With GFN1-xTB (tight binding), we obtain for Mo3S4Se2 (space group Cm, #8) (remark: doubtful: it relaxed to a cell whose proportions differ from the given one's by over 8%) a directionally averaged hole effective mass (harmonic mean) of 1.132 mₑ.
Calculations on β-iron disilicide (ε_biax = -1% in the (010) plane) with hybrid DFT (HSE06) yield a calculated E_g^dir of 1.790 eV, a directionally averaged hole effective mass (harmonic mean) of 0.273 mₑ, a strain-induced change in total energy of 3.266 meV atom⁻¹ and an average in-plane stress (tensile positive) of -4.402 GPa. In experiments on unstrained FeSi2 (Cmce), the hole mass is 0.9 m_e (multi-band fit to Udono's measured conductivity). In experiments on unstrained FeSi2 (β, Cmce), the smallest direct gap is 0.87 eV (298 K, optical measurements).
Calculations on TiAgSi2 (space group P4/nmm, #129) with DFT (r2SCAN) yield an enthalpy of formation of -0.20 eV atom⁻¹.
Calculations on In4Ga3N2As5 (space group R3m, #160) with PET-OMat-S (machine-learned potential) yield a lowest zone-center optical phonon frequency (negative if imaginary) of 25.77 cm-1.